Simulation summary

| crystal | symmetry | system | method | result | measured |
|---|---|---|---|---|---|
| In$_{2}$O$_{3}$ | Fdd2 | - | DFT-PBEsol | ρ$_{calc}$ 7.524 g/cc; mean NN distance 2.120 Å; lattice parameter a 10.35 Å; lattice parameter b 14.95 Å; unit-cell parameter c 3.170 Å; mean distance d$_{avg}$ of the 4 nearest atoms from the In site 2.168 Å | In2O3 (bcc, Ia-3): density 7.18 g/cm³ |
| InCuAgPt | Pmmm | - | DFT-PBE | ρ$_{calc}$ 12.03 g/cc; mean NN distance 2.807 Å; lattice parameter a 3.957 Å; lattice parameter b 3.982 Å; unit-cell parameter c 4.215 Å; mean distance d$_{avg}$ of the 12 nearest atoms from the In site 2.866 Å | - |
| Sn$_{3}$HfS$_{3}$Se$_{5}$ | Pm | - | PBE+D3(BJ) | ρ$_{calc}$ 5.837 g/cc; mean NN distance 2.623 Å; lattice parameter a 6.543 Å; lattice parameter b 3.744 Å; unit-cell parameter c 11.91 Å; cell angle beta (conventional cell) 90.93 deg | - |
| InI | Fm$\bar{3}$m | - | DFT-r2SCAN | ρ$_{calc}$ 4.729 g/cc; mean NN distance 3.488 Å; lattice parameter a 6.976 Å; d$_{min}$(In–any atom) 3.488 Å | InI (Cmcm): density 5.32 g/cm³ |
| alpha-AgGaO2 | R-3m | - | DFT-r2SCAN | ρ$_{calc}$ 7.231 g/cc; mean NN distance 2.024 Å; lattice parameter a 2.991 Å; unit-cell parameter c 18.63 Å; mean distance d$_{avg}$ of the 6 nearest atoms from the Ga site 1.999 Å | a = 2.991, c = 18.555 Å (3-layer polytype, powder XRD) |
| Pb3ZnS2Se2 | Cm | - | DFT-r2SCAN | ρ$_{calc}$ 5.946 g/cc; mean NN distance 2.571 Å; lattice parameter a 14.90 Å; lattice parameter b 4.077 Å; unit-cell parameter c 9.722 Å; cell angle beta (conventional cell) 120.7 deg | - |
| BiAs | R3m | - | DFT-PBEsol | ρ$_{calc}$ 8.696 g/cc; mean NN distance 2.828 Å; lattice parameter a 4.180 Å; unit-cell parameter c 10.75 Å; mean distance d$_{avg}$ of the 6 nearest atoms from the As site 3.016 Å | - |
| ZrSnSr$_{2}$O$_{6}$ | Amm2 | - | DFT-PBE | ρ$_{calc}$ 5.612 g/cc; mean NN distance 2.221 Å; lattice parameter a 8.243 Å; lattice parameter b 5.876 Å; unit-cell parameter c 5.878 Å; mean distance d$_{avg}$ of the 6 nearest atoms from the Sn site 2.065 Å | - |
| PtCuAl2 | P-3m1 | - | DFT-PBEsol | ρ$_{calc}$ 8.142 g/cc; mean NN distance 2.536 Å; lattice parameter a 3.805 Å; unit-cell parameter c 5.085 Å; mean distance d$_{avg}$ of the 8 nearest atoms from the Cu site 2.542 Å | - |
| TaSiCSn | P3m1 | - | DFT-PBEsol | ρ$_{calc}$ 8.559 g/cc; mean NN distance 2.182 Å; lattice parameter a 3.151 Å; unit-cell parameter c 23.00 Å; first-shell ⟨d⟩ at the Ta site 2.749 Å | - |
| RuTaO$_{4}$ | Cmmm | - | DFT-PBE | ρ$_{calc}$ 8.304 g/cc; mean NN distance 2.011 Å; lattice parameter a 6.682 Å; lattice parameter b 6.734 Å; unit-cell parameter c 3.075 Å; mean distance d$_{avg}$ of the 6 nearest atoms from the Ru site 2.049 Å | - |
| InBAl$_{4}$N$_{6}$ | Cm | - | DFT-PBEsol | ρ$_{calc}$ 4.241 g/cc; mean NN distance 1.799 Å; lattice parameter a 11.52 Å; lattice parameter b 3.082 Å; unit-cell parameter c 7.239 Å; cell angle beta (conventional cell) 104.6 deg | - |
| 4H-SiC | P63mc | started as P63mc (form 2) | DFT-PBEsol | ρ$_{calc}$ 3.221 g/cc; mean NN distance 1.885 Å; lattice parameter a 3.078 Å; unit-cell parameter c 10.08 Å; d$_{min}$(Si–any atom) 1.883 Å | density 3.2 g/cm³ (4-layer polytype, ceramic, sintered, mixed 4H/6H, powder with 1.69 wt% O), a = 3.073, c = 10.115 Å (4H) |
| CSi$_{2}$ | P3m1 | - | DFT-r2SCAN | ρ$_{calc}$ 2.956 g/cc; mean NN distance 1.959 Å; lattice parameter a 3.218 Å; unit-cell parameter c 8.541 Å; mean distance d$_{avg}$ of the 4 nearest atoms from the C site 1.934 Å | - |
| MoSi2-type ZnTi$_{2}$ | - | - | DFT-PBE | ρ$_{calc}$ 5.465 g/cc; mean NN distance 2.774 Å; lattice parameter a 3.004 Å; unit-cell parameter c 10.85 Å; mean distance d$_{avg}$ of the 12 nearest atoms from the Ti site 2.866 Å | a = 3.036, c = 10.678 Å (C11_b (MoSi2 type)) |
| Pd$_{2}$Co$_{5}$Pt | P3m1 | - | DFT (LDA) | ρ$_{calc}$ 12.25 g/cc; mean NN distance 2.458 Å; lattice parameter a 2.584 Å; unit-cell parameter c 16.48 Å; mean distance d$_{avg}$ of the 12 nearest atoms from the Pt site 2.649 Å | - |
| Cu3Au-type Ir$_{3}$Ta | - | +0.75% biaxial strain in the (001) plane | DFT-r2SCAN | ρ$_{calc}$ 20.94 g/cc; mean NN distance 2.763 Å; minimum first-shell coordination distance d$_{min}$ of Ir 2.763 Å; longest Ir bond length in the first coordination shell 2.782 Å; perpendicular strain ε$_{⊥}$ along the (001) normal -0.619 % | unstrained Ir3Ta (Pm-3m): density 20.6 g/cm³ (approximate) |
| AlN | - | - | DFT-PBEsol | ρ$_{calc}$ 3.253 g/cc; mean NN distance 1.891 Å; lattice parameter a 3.114 Å; unit-cell parameter c 4.983 Å; mean distance d$_{avg}$ of the 4 nearest atoms from the Al site 1.894 Å | density 3.255 g/cm³ (ceramic, 98-99.8% purity), a = 3.112, c = 4.981 Å (wurtzite) |
| In$_{2}$Te$_{3}$ | Cc | - | DFT (LDA) | ρ$_{calc}$ 6.048 g/cc; mean NN distance 2.752 Å; lattice parameter a 12.79 Å; lattice parameter b 7.419 Å; unit-cell parameter c 8.233 Å; cell angle beta (conventional cell) 120.6 deg | In2Te3 (α, F-43m): density 5.79 g/cm³ (300 K) |
| Al$_{2}$Ga$_{2}$Bi$_{2}$Se$_{9}$ | Pbam | - | DFT-PBEsol | ρ$_{calc}$ 5.459 g/cc; mean NN distance 2.471 Å; lattice parameter a 9.852 Å; lattice parameter b 10.96 Å; unit-cell parameter c 7.445 Å; first-shell ⟨d⟩ at the Se site 2.554 Å | - |
| TiTaO4 | R-3m | - | DFT-PBEsol | ρ$_{calc}$ 8.273 g/cc; mean NN distance 2.076 Å; lattice parameter a 3.518 Å; unit-cell parameter c 16.45 Å; mean distance d$_{avg}$ of the 8 nearest atoms from the Ta site 2.092 Å | - |
| wurtzite BP | P63mc | - | DFT-PBE | ρ$_{calc}$ 2.954 g/cc; mean NN distance 1.963 Å; lattice parameter a 3.198 Å; unit-cell parameter c 5.303 Å; mean distance d$_{avg}$ of the 4 nearest atoms from the B site 1.969 Å | BP (F-43m): density 2.9 g/cm³ |
| ZrSiC$_{2}$ | P6$_{3}$mc | - | DFT-PBEsol | ρ$_{calc}$ 4.507 g/cc; mean NN distance 1.951 Å; lattice parameter a 3.356 Å; unit-cell parameter c 10.83 Å; mean distance d$_{avg}$ of the 4 nearest atoms from the Zr site 2.135 Å | - |
| NbTiN$_{2}$ | P$\bar{6}$m2 | - | DFT-PBE | ρ$_{calc}$ 6.900 g/cc; mean NN distance 2.165 Å; lattice parameter a 2.961 Å; unit-cell parameter c 5.349 Å; mean distance d$_{avg}$ of the 6 nearest atoms from the Ti site 2.160 Å | - |